Calculated properties

crystal & space group & case & expt. & method & remark & result \\
\hline
MnO11P4 & No. 2 & - & - & the RPA on the spins' coupling (on r2SCAN+U's orbitals) & too small to rank the orders & lead of parallel spins by the RPA 0.0 meV per magnetic atom \\
Ca2MoO5 & No. 1 & - & - & HSE06 & - & theoretical band gap 3.48 eV \\
MoSi2Th & No. 62 & - & - & r2SCAN & - & density 8.35 g/cm³; energy above competing phases -29 meV/atom; cohesive energy 5.82 eV/atom; states at Fermi level 0.40 per eV per atom \\
CaIn2N4Sn & No. 121 & - & - & HSE06 & - & theoretical band gap 1.44 eV \\
rock salt barium telluride & - & - & - & AFQMC on cohesion (against r2SCAN+rVV10) & - & correction by AFQMC to the cohesive energy -0.25 eV per atom \\
MgHfO3 (magnesium hafnate) & No. 161 & (11-20) slab & - & r2SCAN & - & surface energy 1.81 J/m² \\
K3Sb (potassium antimonide) & No. 194 & - & band gap 1.1 eV (hexagonal, n-type photocathode), band gap 1.1 eV (α) & HSE06 & - & theoretical least direct gap 0.98 eV; theoretical band gap with spin-orbit coupling 0.85 eV \\
matlockite-type SrClF & P4/nmm & - & - & r2SCAN & - & theoretical band gap 6.51 eV \\
B6Co21Zr2 & No. 225 & - & volume 10.26 Å³/atom (diffraction) & r2SCAN & - & volume 10.1 Å³ per atom \\
K2Mn3O7 & No. 2 & - & - & r2SCAN & - & largest atomic moment 2.41 μB; magnetisation 0.00 T; lead of parallel spins over the best other order -14 meV per magnetic atom \\
LaHfRh & P4/nmm & - & - & r2SCAN & - & volume 24.3 Å³ per atom \\
O9V4Zn2 & No. 2 & double counting: fixed, bands: r2scan, kelvin: 600 & - & r2SCAN+DMFT at 600 K with a fixed double counting & - & magnetic ions' share of the states at the poorer edge of the gap by DMFT, taken as 0 if there is no gap or a wide band sets it 0.00 % \\
B4Mo3Ti & No. 38 & - & - & r2SCAN & - & net magnetic moment 0.00 μB per atom \\
CuAl2-type NiTa2 & No. 140 & (3 2 1) slab, without spin polarization & - & r2SCAN & - & surface energy 2.96 J/m² \\
CdTe2Zn & No. 122 & - & - & r2SCANh & - & theoretical band gap 1.94 eV \\
ZrTa2B6 & P6/mmm & (30-32) surface & - & r2SCAN & - & surface energy 2.20 J/m² \\
BaCoTeO6 & P312 & - & - & HSE06 & the magnetic order is undecided & net magnetic moment 0.00 μB per atom \\
niobium tin carbide MAX phase & No. 194 & - & - & linear response in r2SCAN & - & electron-phonon coupling λ in r2SCAN 0.47 \\
P4O7Se & P-1 & (011) surface & - & r2SCAN+D4 & - & surface energy 0.18 J/m² \\
I3RbSr & No. 63 & - & - & AFQMC on cohesion (against r2SCAN+rVV10) & - & correction by AFQMC to the cohesive energy -0.05 eV per atom \\
MgN2Ti & No. 166 & (10-14) slab & - & r2SCAN & - & ionization potential 4.31 eV \\
Ga2Hf6Ni & No. 189 & (10-10) slab, without spin polarization & - & r2SCAN & - & work function 4.09 eV \\
AsFSr2 & No. 59 & - & - & AFQMC on the volume (with the RPA's size correction) & - & bulk modulus by AFQMC 46.8 GPa; volume by AFQMC 26.60 Å³ per atom; correction by AFQMC to the volume -0.6 % \\
BPb2Rh6 & No. 225 & - & - & r2SCAN & - & volume 14.9 Å³ per atom \\
Al3B2Fe5 & No. 127 & - & - & r2SCAN & - & net magnetic moment 0.00 μB per atom \\
AsSSi & No. 2 & - & - & vdW-DF3-opt2 & - & density 3.28 g/cm³; energy above competing phases 57 meV/atom \\
B2C2Ca & No. 140 & - & - & G0W0 from r2SCAN, before the exciton & - & theoretical band gap by G0W0, before the exciton 1.03 eV \\
HgSe4SiTl2 & No. 121 & - & - & r2SCAN & - & net magnetic moment 0.00 μB per atom \\
Co5Ga4Mn & No. 166 & - & - & r2SCAN & the magnetic order is undecided & largest atomic moment 3.28 μB; magnetisation 0.00 T; size of the spin polarisation at Fermi level 0.00 %; lead of parallel spins over the best other order -1 meV per magnetic atom \\
Fe2Li2O11Si4 & No. 2 & - & - & PBEsol+DMFT at 600 K, paramagnetic & - & largest instantaneous local moment along one axis by DMFT 3.89 μB; paramagnet's largest lasting local moment along one axis by DMFT 3.87 μB; gap of the paramagnet by DMFT 3.46 eV \\
Fe2Be & I4/mcm & (112) surface & - & r2SCAN & - & surface energy 2.66 J/m² \\
In2O9Sc4 & No. 147 & - & - & r2SCAN & - & density 4.98 g/cm³; energy above competing phases 22 meV/atom; cohesive energy 6.26 eV/atom \\